GdBi3O6 (#8); r2SCAN+rVV10; mean atomic volume 16.9 A^3/atom
Fe2NiGa (#129); DFT (r2SCAN); heat of formation -0.21 eV per atom
NiCoO2 (#166); hybrid DFT (HSE06); computed band gap 3.65 eV
TiMn2 (#194); linear response in PBEsol; electron-phonon coupling constant λ 0.90
Os2TaIn (#225); DFT (r2SCAN); magnetization M 0.00 μ_B/atom
Co2Ni3In (#99); DFT (r2SCAN); mean atomic volume 12.1 A^3/atom
SrSn2Se5 (C2/c); DFT (r2SCAN); ρ 5.16 g/cm^3; signed distance to the hull of all other phases (positive above) 54 meV/atom; atomisation energy per atom 3.48 eV per atom
CuB2O4 (copper metaborate) (#82), double counting: following, bands: r2scan, kelvin: 600; r2SCAN+DMFT at 600 K with no U on the anions, paramagnetic; paramagnetic DMFT band gap 2.4 eV; largest long-lived local moment along one axis in paramagnetic DMFT 0.80 μB; largest single-axis instantaneous local moment from dynamical mean-field theory 0.91 μB [expt.: CuB2O4 (I-42d): optical gap = 3.8 eV (onset of charge-transfer absorption; weaker crystal-field absorption at 1.35-2.5 eV)]
In2Se3 (indium(III) selenide) (#70); r2SCAN+rVV10; mean atomic volume 25.9 A^3/atom [expt.: In2Se3 (R-3m): volume = 27.85 Å³/atom (diffraction)]
AgZrNS (#59); DFT (r2SCAN); mean atomic volume 16.8 A^3/atom
VNiPt2 (#139); DFT (r2SCAN); heat of formation -0.50 eV per atom
La2PdS5 (#4); r2SCAN+rVV10; heat of formation -1.69 eV per atom
Ba3FeTiN4 (#15); DFT (r2SCAN); mean atomic volume 19.7 A^3/atom
Ca2PN3 (#64); hybrid DFT (HSE06); computed minimum vertical gap between the valence and conduction bands 3.94 eV
Cu2TiO3(SeO3) (#2); r2SCAN+rVV10; mean atomic volume 12.1 A^3/atom
V(AsO4)F (P2/c); r2SCAN+U+rVV10; ρ 4.40 g/cm^3; signed distance to the hull of all other phases (positive above) 27 meV/atom
In5BiSb3As (#160), (01-12)-oriented surface; r2SCAN+rVV10; γ_surf 0.54 J/m^2
VO (vanadium monoxide) (#166), (11-2)-oriented surface; DFT (r2SCAN); γ_surf 1.63 J/m^2
LiO2 (lithium superoxide) (#166); DFT (r2SCAN); mean atomic volume 9.0 A^3/atom [expt.: LiO2 (Fm-3m): volume = 8.59 Å³/atom (diffraction)]
HfFe4Al8 (#139); DFT (r2SCAN); ρ 5.64 g/cm^3; signed distance to the hull of all other phases (positive above) -38 meV/atom; atomisation energy per atom 4.49 eV per atom; density of states at the Fermi level 0.41 per eV per atom
Cu4AuPO4 (P-1); r2SCAN+rVV10; ρ 7.78 g/cm^3; signed distance to the hull of all other phases (positive above) 48 meV/atom; atomisation energy per atom 4.60 eV per atom
Al4TaV3B2O16 (P2/m); hybrid DFT (HSE06); heat of formation -2.86 eV per atom
Hf5BAs3 (P63/mcm); DFT (r2SCAN); mean atomic volume 16.9 A^3/atom
Fe3CoAl6 (#123); DFT (r2SCAN); heat of formation -0.28 eV per atom
Co3In2P4 (#115); r2SCAN+rVV10; mean atomic volume 17.9 A^3/atom
ScB3S6 (#176); r2SCAN+rVV10; mean atomic volume 21.5 A^3/atom
Mg4InPSe4 (#31); r2SCAN+rVV10; ρ 4.34 g/cm^3; signed distance to the hull of all other phases (positive above) 34 meV/atom; atomisation energy per atom 3.64 eV per atom
KLaGe (Pnma); hybrid DFT (HSE06); computed minimum vertical gap between the valence and conduction bands 1.04 eV; computed Eg (with SOC) 1.04 eV
GeS3 (#5); r2SCAN+rVV10; magnetization M 0.00 μ_B/atom
fluorite-type LaH2 (Fm-3m); DFT (r2SCAN); G-modulus 37 GPa; tensile modulus 93 GPa
CoMn2O5 (#63); r2SCAN+U; ρ 4.87 g/cm^3; signed distance to the hull of all other phases (positive above) 235 meV/atom; density of states at the Fermi level 0.35 per eV per atom
Cu5Se3 (#164); r2SCAN+rVV10; heat of formation -0.13 eV per atom